Crystal & Space group & System & expt. & Functional & Remark & Result \\
\hline
Ba2AgIn3Sn4 & C222 & Al substituting for Sn (site 1 of 3), 1 in 12 & - & optB88-vdW & - & electronic density of states near the Fermi level (within about 0.4 eV) 0.351 states/eV per atom \\
PbSnSTe & P-1 & I substituting for Te (next to 4 Pb and 2 Sn), 1 in 8 & - & HSE & doubtful: it includes the strain energy of another functional's geometry & substitutional energy 0.31 eV \\
gold gallium antimonide Au₂GaSb & #122 & - & - & PET-OMat-S (machine-learned potential) & - & lowest ω_opt(Γ) (< 0 if imaginary) 25.13 cm⁻¹ \\
Fe6SiGe2 & P31m & neutral Fe vacancy (13-fold site), 27-atom cell, from the pure elements & - & MACE-MPA-0 (machine-learned potential) & - & E_form 0.86 eV \\
barium magnesium oxide Ba₂MgO₃ & #15 & - & - & rigid-ion Morse (force field) & - & V/N 17.6 Å3/atom \\
Ru-Rh-Co compound Ru₄Rh₃Co₅ & #156 & point defect Pd_Ru (site 1 of 4), 25% Pd & - & r²SCAN & - & electronic density of states near the Fermi level (within about 0.4 eV) 1.080 states/eV per atom; spin polarisation near the Fermi level -5.51 %; total spin magnetic moment of the cell 11.23 Bohr magnetons; largest on-site spin moment 2.079 Bohr magnetons \\
wurtzite ZnS & P63mc & Sb substituting for Zn, 25% Sb & - & WC & doubtful & total spin magnetic moment of the cell 0.265 Bohr magnetons; largest on-site spin moment 0.055 Bohr magnetons \\
Na₃Li₃Zn₂NiO₆ & #157 & - & - & PBEsol+DMFT & - & maximum dynamically screened moment of a d shell in the paramagnetic state 1.901 Bohr magnetons; max. instantaneous d moment 1.929 Bohr magnetons \\
titanium vanadium oxide TiVO₄ & #109 & (110)-oriented surface, 11.4 Å film & - & HSE & - & electron affinity (EA) 5.19 eV \\
D022 niobium trialuminide & #139 & point defect Sc_Al (site 2 of 2), 1 in 27 & - & GAM & doubtful: it includes the strain energy of another functional's geometry & substitutional energy 1.39 eV \\
yttrium germanide Y₅Ge₃ & #193 & point defect Pd_Ge, 1 in 12 & - & HSE & - & electronic density of states near the Fermi level (within about 0.4 eV) 0.487 states/eV per atom \\
V3C & Pmmn & neutral C interstitial, 32-atom cell & - & GGA-PBEsol & - & electronic density of states near the Fermi level (within about 0.4 eV) 0.622 states/eV per atom \\
NbFe2Te3 & P21/m & - & - & rVV10 & - & B0 36 GPa \\
(010) IrGeP surface & #31 & 10.8 Å film & - & r²SCAN & - & surface energy per unit area 2.22 J m-2 \\
SnGe₃O₈ & #10 & point defect N_O (site 3 of 4), 1 in 32 & - & GGA-PBEsol & - & computed width of the largest electronic gap close to EF 0.754 eV; computed energy of the lowest unoccupied state relative to the highest occupied state 0.754 eV \\
yttrium zinc rhodium germanide YZnRhGe₂ & #119 & point defect V_Rh⁰, 25-atom cell & - & r²SCAN & - & average outward displacement of the defect's nearest neighbors -0.040 Å; maximum host-atom displacement 0.053 Å \\
HfZrCo2Zn & Imm2 & - & - & PBEsol+DMFT & - & computed band gap 0.00 eV \\
rhombohedral LAO & #167 & point defect Sc_La, 1 in 8 & undoped LaAlO3 (R-3c): band gap 5.6 eV (single crystal, optical measurement) & HSE & - & computed width of the largest electronic gap close to EF 5.609 eV; computed energy of the lowest unoccupied state relative to the highest occupied state 5.609 eV \\
Co-Pt-Ni compound Co₂Pt₆Ni & #69 & (010)-oriented surface, 11.2 Å film & - & r2SCAN+rVV10 & - & WF 5.43 eV \\
Mg-Y-Au compound MgY₂Au & #123 & (110)-oriented surface, 5.2 Å film & - & r²SCAN & - & electronic density of states near the Fermi level (within about 0.2 eV) 1.135 states/eV per atom \\
U2N3 & P-3m1 & Zr substituting for U, 1 in 12 & - & r²SCAN & - & electronic density of states near the Fermi level (within about 0.4 eV) 0.576 states/eV per atom; spin polarisation near the Fermi level 89.39 %; total spin magnetic moment of the cell 16 Bohr magnetons; largest on-site spin moment 1.586 Bohr magnetons \\
Sb₂SSeTe & - & point defect V_Se⁰ in a sheet, 20-atom cell & - & GGA-PBEsol & - & electron affinity (EA) 4.33 eV \\
Ni-In-Sn compound Ni₂InSn₂ & #59 & - & - & r2SCAN+rVV10 & doubtful & electronic density of states near the Fermi level (within about 0.2 eV) 0.308 states/eV per atom \\
Zr-Au-Ag compound Zr₄AuAg & #123 & (110)-oriented surface, 9.2 Å film & - & HSE & - & electronic density of states near the Fermi level (within about 0.2 eV) 1.045 states/eV per atom \\